Simulation summary

[PET-MAD-S 1.6 (machine-learned potential)] YSc₃N₂ in P6₃/mmc, hexagonal, -2.4% biaxial strain in the (0001) plane: volume = 16 Å³ per atom
[r²SCAN+D3(BJ)] C₁₈H₁₀Cl₂N₂ in P2₁/c, monoclinic (remark: doubtful): electron band mass = 3.67 m_e
[LDA] C₆Al₂Cl₁₀N₂Te₄ in P1̄, triclinic (remark: doubtful): electron band mass = 1.33 m_e
[HSE06] Ru₂Te in P6₃/mmc, hexagonal: elastic modulus C33 = 263.9 GPa, elastic modulus C44 = 59.48 GPa, νH = 0.378, vL (polycrystal) = 5.043 km s⁻¹, S-wave velocity of the polycrystalline material = 2.236 km s⁻¹, elastic Debye temperature θD = 290.8 K
[BLYP] Ti2Co5NiAl4 in I4/mmm, +1% uniaxial strain along [001]: DOS near EF (about ±0.4 eV) = 0.688 states/eV per atom
[r²SCAN] Cr₂Ti₃C₂N₃ in R3m, rhombohedral: DOS near EF (about ±0.2 eV) = 0.347 states/eV per atom, spin polarisation near the Fermi level = 23.48 %, largest on-site spin moment = 2.663 μ_B
[PBEsol] ordered ZnS₀.₅Se₀.₂₅Te₀.₂₅ in P3m1, trigonal, -2% uniaxial strain along [0001]: calculated bandgap = 0.4 eV
[rev-vdW-DF2] wurtzite MgSe in P6₃mc, hexagonal, -0.75% uniaxial strain along [1-100]: calculated bandgap = 2.6 eV; vs experiment: unstrained MgSe (zincblende, F-43m): band gap 4.0 eV
[PET-OMat-S (machine-learned potential)] Mg4PbP2As2 in P4/mmm: Voigt–Reuss–Hill shear modulus = 14.90 GPa, modulus of elasticity (Hill average) = 39.50 GPa, elastic modulus C11 = 84.00 GPa, elastic modulus C12 = 19.33 GPa, elastic modulus C13 = 16.55 GPa, elastic modulus C33 = 68.60 GPa
[B1WC] SnGeSSe3 in P21/m, +4.5% biaxial strain in the (100) plane, other dimensions held: calculated lowest direct band-gap energy E_dir = 1.303 eV
[HSE06] CaSr₅O₆ in C2/m, monoclinic, -1% biaxial strain in the (010) plane: lattice parameter a = 6.194 angstrom, unit cell dimension b = 10.91 angstrom, length of lattice vector c = 6.191 angstrom, mass density = 4.834 g/cc, avg. NN distance rNN = 2.498 angstrom, minimum distance from O to its nearest neighbors = 2.457 angstrom
[OFR2] Ge₂Bi₂S₂Te₃ in R3m, rhombohedral (remark: doubtful: it includes the strain energy of another functional's geometry): formation energy from the elements = -0.2 eV/atom
[Stillinger-Weber (force field)] ordered Cd₀.₆Hg₀.₄S₀.₂Se₀.₈ in R3m, rhombohedral: volume = 27 Å³ per atom
[PBEsol+SOC] Ga₃Lu in I4/mmm, tetragonal (remark: doubtful: it includes the strain energy of another functional's geometry): formation energy from the elements = -0.5 eV/atom; vs experiment: Ga3Lu (Pm-3m): formation enthalpy -209 kJ/mol, or -0.541 eV/atom (high-temperature direct synthesis calorimetry)
[PET-OMat-S (machine-learned potential)] SnGe5Te6 in P2/m: formation energy from the elements = -0.1 eV/atom
[TASK] NbScF₈ in Amm2, orthorhombic: median photon energy hν for optical transitions = 10.89 eV
[EAM (force field)] MoTa₇ in I4/mmm, tetragonal: bulk modulus B0 = 198 GPa
[r²SCAN] Ni₂TiSi₆ in Immm, orthorhombic, +1% biaxial strain in the (010) plane: lattice parameter a = 3.684 angstrom, unit cell dimension b = 6.445 angstrom, length of lattice vector c = 10.75 angstrom, mass density = 4.342 g/cc, avg. NN distance rNN = 2.382 angstrom, minimum distance from Si to its nearest neighbors = 2.329 angstrom
[WC] Mn₂CaNP in Cmcm, orthorhombic: net magnetization = 0.4 Bohr magnetons per atom
[MS-PBEl] Pd₄MgO₈ in R3̄m, rhombohedral, +2.4% shear strain between [11-20] and [1-100] (remark: doubtful: the cells may differ in a second way, such as a distortion that only some of them made, so their differences needn't come from the stated change): DOS near EF (about ±0.4 eV) = 0.454 states/eV per atom
[rev-vdW-DF2] PdO₂F₅ in P1, triclinic: reflectivity R(λ = 589 nm) = 30.28 %, RI at 589 nm = 1.560, k at 589 nm = 1.548, RI at 193 nm = 0.193, k at 193 nm = 0.746
[PBEsol+DMFT] ordered MnS₀.₂₅Se₀.₇₅ in Amm2, orthorhombic (remark: not the ground state): largest local d moment surviving at long times in the paramagnet = 4.818 μ_B, largest instantaneous d-electron local moment = 4.836 μ_B
[PBEsol] MgPbSe₂ in P4/mmm, tetragonal: volume = 23 Å³ per atom
[HSE06] BeCs₄AsP in R3m, rhombohedral: calculated bandgap = 1.6 eV
[r²SCAN-L] MoNb₂O₆ in P3̄1m, trigonal, P-31m order with 33% unlike pairs: DOS near EF (about ±0.4 eV) = 0.397 states/eV per atom
[LDA] Ni₃Co₃Ge₂Si₄ in Pm, monoclinic (remark: doubtful: the average over energy may be far from the value at the Fermi level itself, and can even change the other way): DOS near EF (about ±0.4 eV) = 0.526 states/eV per atom
[LDA] Pu in Fddd, orthorhombic, +2.4% biaxial strain in the (010) plane: DOS near EF (about ±0.2 eV) = 2.160 states/eV per atom, average Fermi velocity = 2.405 10⁵ m/s
[rVV10] Ar in Fm3̄m, cubic, at 2 GPa: enthalpy referenced to the body-centred cubic phase = -10.65 meV per atom
[r²SCAN+SOC] Hf₃Si₅Ge in C2, monoclinic, on the lattice of Ti3Si5Ge: calculated bandgap = 0.0 eV
[r²SCAN] Co₇Na₄O₁₆ in P2₁, monoclinic (remark: doubtful: two programs disagree under PBEsol): net magnetization = 0.4 Bohr magnetons per atom
[PBEsol] CsK2RhO2 in I4/mmm: largest on-site spin moment = 1.295 μ_B
[LAK] TeO₂ in Ima2, orthorhombic: electron band mass = 0.58 m_e